DFT results

InSbSeTe2, freestanding sheet by PBE (remark: doubtful: the gap is so narrow that the bands may be crossed or inverted) -> theoretical electronic band gap 0.13 eV
NiSi3P4 (I-42m, No. 121), uniaxially strained by +1.5% along [110] by PET-OMAD-S (machine-learned potential) -> mean atomic volume 17.4 Å³/atom; vs measured: unstrained NiSi3P4 (I-42m): volume 17.22 Å³/atom (diffraction)
Cu3BiP2Cl2 (Fmm2, No. 42) by PET-OMAD-S (machine-learned potential) (remark: without LO-TO splitting) -> top zone-centre optical mode 426 1/cm
HfSi2N4 (Cc, No. 9), under 2 GPa by PBEsol -> theoretical electronic band gap 1.88 eV
MoPb2 (P6222) by PET-OMat-S (machine-learned potential) -> lowest Γ-point phonon frequency excluding acoustic modes (imaginary reported as negative) 34.25 1/cm
SnGeO4 (P2/c, No. 13), -1.2% (100) biaxial strain by PBEsol -> theoretical electronic band gap 1.70 eV
Ru2Rh (C2/c, No. 15), uniaxially strained by -2.4% along [001] by r²SCAN -> longest Ru–X distance (X = first-shell neighbor) 2.720 Å, mean strain normal to the load axis 0.760 %
KYAg8 (C2/m, No. 12), -4.5% (001) biaxial strain by PBEsol -> mean density of states in a window of roughly ±0.2 eV centred on E_F 0.365 states/eV per atom
SiC (P63mc), -0.8% biaxial strain in the (0001) plane by Tersoff (force field) -> mean atomic volume 9.9 Å³/atom; vs measured: unstrained SiC (R3m): volume 10.35 Å³/atom (diffraction)
PbSc2B2O7 (R32, No. 155), uniaxially strained by +2% along [0001] by PET-OMAD-S (machine-learned potential) -> mean atomic volume 16.7 Å³/atom
NbWS4 (P-6m2), +2% biaxial strain in the (0001) plane by PBE+D3(BJ) -> mean density of states in a window of roughly ±0.2 eV centred on E_F 0.448 states/eV per atom, ΔE vs. the undeformed cell 11.30 meV atom⁻¹, direction-averaged in-plane stress σ_ip (positive for tension) 5.104 GPa
RuCo7 (Cmm2) by PBE -> mean density of states in a window of roughly ±0.2 eV centred on E_F 1.179 states/eV per atom, spin polarisation near the Fermi level -19.68 %, largest on-site spin moment 1.771 Bohr magnetons
Sn (Pm-3m) by PBE -> highest zone-center phonon frequency of the computed cell 104.3 1/cm
Nb2O5 (Cmmm), -1.2% uniaxial strain along [100] by PBE -> longest Nb–X distance (X = first-shell neighbor) 2.267 Å, mean strain normal to the load axis 0.386 %
CoMn (R-3m), +1.2% shear strain between [11-20] and [0001] by MEAM (force field) -> ΔE vs. the undeformed cell 0.273 meV atom⁻¹, τ_shear 0.632 GPa
HfSSe, freestanding sheet by vdW-DF-C09 (remark: doubtful) -> EA 5.18 eV
Pb7SSe3Te3 (Cm, No. 8) by PBEsol -> theoretical electronic band gap 0.28 eV
Mo3ReS8 (P-6m2, No. 187), under 3 GPa by PBE+D3(BJ) -> lattice constant a 3.117 Å, lattice parameter c 23.33 Å, density 6.181 g/cm3, average nearest-neighbor distance 2.389 Å, minimum first-shell distance around S 2.388 Å, longest S–X distance (X = first-shell neighbor) 2.390 Å
GaBP2 (R3m, No. 160), -4.5% (0001) biaxial strain, out-of-plane dimension fixed by r²SCAN (remark: without LO-TO splitting) -> top zone-centre optical mode 761 1/cm
open-framework Si (Si24) (Cmcm) by spline MEAM (force field) -> Debye temperature from elastic constants 559.4 K; vs measured: Si (phase not stated): Debye temperature 645 K (low-temperature value)
orthorhombic Co2P, uniaxially strained by -1.5% along [001] by SevenNet-0 (machine-learned potential) -> mean atomic volume 10.6 Å³/atom; vs measured: unstrained Co2P (Pnma): volume 10.92 Å³/atom (diffraction)
MnFePt2 (Pmmm, No. 47) by PBE -> mean atomic volume 14.2 Å³/atom
tetragonal GeO2, under 10 GPa by rigid-ion Morse (force field) -> mean atomic volume 9.1 Å³/atom; vs measured: GeO2 (P42/mnm) at ambient pressure: volume 9.20 Å³/atom (diffraction)
ScInN2 (P3m1, No. 156), +1.5% (0001) biaxial strain, out-of-plane dimension fixed by PET-OMat-S+D3(BJ) (machine-learned potential) -> ΔE vs. the undeformed cell 6.709 meV atom⁻¹, direction-averaged in-plane stress σ_ip (positive for tension) 4.604 GPa